LCBOP (force field) gives C (space group Fd-3m) an atomic volume of 6 Å^3/atom. Measurements on it find a volume of 5.67 Å³/atom (293 K, diffraction).
r2SCAN+D3(BJ)-ATM gives rhombohedral Ga₃BP₄ (space group R3m) (-1% [0001] uniaxial strain) (remark: doubtful) a mean high-frequency relative permittivity of 9.561 and a direction-averaged n(0) of 3.092.
MACE-MPA-0 (machine-learned potential) gives monoclinic LiAg₂Al₃O₆ (space group C2/m) a formation energy per atom of -2.3 eV/atom.
PET-OMat-S (machine-learned potential) predicts that trigonal ScZr₂N₃ (space group P3̄m1) has an atomic volume of 12 Å^3/atom.